Computed values

compound & symmetry & functional & result & measured \\
\hline
MoWSe2S2 & No. 187 & hybrid DFT (HSE06) & calculated VBM–CBM gap 0.89 eV & MoWSe2S2 (alloy, P63/mmc): optical gap = 1.74 eV (nanostructure, UV-Vis absorbance) \\
rubidium gold iodide (RbAuI6) & No. 2 & r2SCAN+rVV10 & nearest-neighbour bond length d(Au–I) 2.65 angstrom; NN I–I separation 2.81 angstrom; nearest-neighbour bond length d(Rb–I) 3.67 angstrom & - \\
C2H9ClFeN3O3S & No. 2 & r2SCAN+rVV10 & mean net atomic charge of Fe from Bader analysis 0.99 e; mean net atomic charge of C from Bader analysis 0.11 e; mean net atomic charge of O from Bader analysis -0.72 e; mean net atomic charge of N from Bader analysis -0.36 e; mean net atomic charge of H from Bader analysis 0.33 e; mean net atomic charge of S from Bader analysis -0.26 e & - \\
Ba2KP5O15 & No. 7 & DFT (r2SCAN) & cell volume per atom 14.9 Å^3/atom & volume = 14.83 Å³/atom (diffraction) \\